Calculated properties

- tetragonal ScPdGa5 (P4/mmm, tetragonal): DFT (r2SCAN) lowest Γ-point phonon frequency excluding acoustic modes (imaginary reported as negative) 88.32 cm^-1
- fergusonite LuNbO4 (C2/c, monoclinic), uniaxial strain ∥ [100]: +0.8%: DFT-PBEsol calculated smallest valence-to-conduction band gap at the same k-point 3.679 eV
- RuO2 (P42/mnm), +3% biaxial strain in the (110) plane, other dimensions held: r2SCAN-L average DOS within approximately ±0.2 eV of the Fermi level 0.593 states/eV per atom
- K2SeSO5 (P1): DFT-PBEsol ΔH_f -1.46 eV atom⁻¹
- Cr2InB2 (Cmmm): DFT-PBEsol atomic volume 10.6 Å3/atom
- cubic BeMg3Te4 (P-43m, cubic): BEEF-vdW calculated band gap 2.40 eV
- orthorhombic ordered In0.5Ga0.5P (Pmc2_1, orthorhombic): DFT-PBEsol (remark: without LO-TO splitting) highest-frequency Γ mode without LO–TO splitting 366 cm^-1 [lab value: In0.5Ga0.5P (alloy, F-43m): highest zone-centre phonon 372 cm⁻¹ (infrared transmission)]
- triclinic Ag2HgBr2I2 (P1, triclinic): evGW@r2SCAN calculated smallest valence-to-conduction band gap at the same k-point 3.226 eV